Simulation summary

At the r2SCAN meta-GGA level, Pb3SnS2Se2 in Cmmm (remark: doubtful: the gap is so narrow that the bands may be crossed or inverted) shows a theoretical band gap of 0.04 eV.

According to HSEsol, Ga1 Ni4 Sc1 in No. 65 has a theoretical band gap of 0.00 eV.

At the HSE06 hybrid DFT level, InGa6P7 in Imm2 (+1.6% biaxial strain in the (001) plane) shows a theoretical band gap of 2.01 eV.

At the TPSS level, Ga2Y2BN5 in Imm2 shows a theoretical band gap of 0.86 eV.

According to M06-HF, Al5 As1 Sb4 in No. 82 (pressure: 1.5 GPa) has a theoretical band gap of 5.50 eV.

At the HSE06 hybrid DFT level, yttrium sulfide in No. 70 shows a theoretical band gap of 2.72 eV. When Y2S3 (monoclinic, P21/m) is measured, the band gap is 2.58 eV.

According to r2SCAN meta-GGA, Ba4Mg2PtAuSn4 in Imm2 has a theoretical band gap of 0.00 eV.

At the r2SCANh level, zinc telluride in No. 181 (+6.75% [0001]/[1-100] shear strain) shows a theoretical band gap of 1.51 eV. In the lab, unstrained ZnTe (F-43m) shows a band gap of 2.26 eV.

According to optB86b-vdW, Al8 P5 Sb3 in No. 6 (ε_biax = +2.25% in the (010) plane) has a theoretical band gap of 0.37 eV.

At the OFR2 level, Pb3Sn2SeTe4 in R-3m (+0.8% biaxial strain in the (11-20) plane) shows a theoretical band gap of 0.42 eV.

According to HSE06 hybrid DFT, B1 P1 Si2 in No. 122 (pressure: 8 GPa) has a theoretical band gap of 0.82 eV.

According to HSE06 hybrid DFT, Ga1 Sc1 Zn2 in No. 123 has a theoretical band gap of 0.00 eV.

At the HSE06 hybrid DFT level, Ag4 Al2 Cu1 Zn1 in No. 65 (using the Pd4ZnCuAl2 cell parameters) shows a theoretical band gap of 0.00 eV.

At the r2SCAN+SOC level, C2 Nb1 Ti1 in No. 59 (using the ZrTiC2 cell parameters) shows a theoretical band gap of 0.00 eV.

At the HSE06 hybrid DFT level, Ba3AsBr3 in Pm-3m (on the lattice of Sr3AsBr3) shows a theoretical band gap of 1.11 eV.

At the HSE06 hybrid DFT level, Cu2 La2 Zn1 in No. 71 shows a theoretical band gap of 0.00 eV.

At the HSE06 hybrid DFT level, Mo3 Nb2 Ru4 in No. 164 shows a theoretical band gap of 0.00 eV.

According to TASK, Cs2 F4 Sr1 in No. 139 (+1% equibiaxial strain in (001), other strain components zero) has a theoretical band gap of 9.17 eV.

At the mBJ level, Pb4 S1 Se2 Te1 in No. 10 shows a theoretical band gap of 0.77 eV.

According to evGW@r2SCAN, ScInAl2N4 in C2/m (+0.8% biaxial strain in the (100) plane) has a theoretical band gap of 3.70 eV.

At the HISS level, orthorhombic lanthanum gallate (ε_biax = +1.5% in the (001) plane) shows a theoretical band gap of 6.32 eV. When unstrained LaGaO3 (Pnma) is measured, the band gap is 4.4 eV.

At the WC level, Al3 As2 N1 in No. 119 (pressure: 4 GPa) shows a theoretical band gap of 0.33 eV.

According to DD-RSH-CAM, HgAlSI in P3m1 has a theoretical band gap of 2.02 eV.

At the DD-r2SCANH level, thortveitite-type indium disilicate shows a theoretical band gap of 6.33 eV.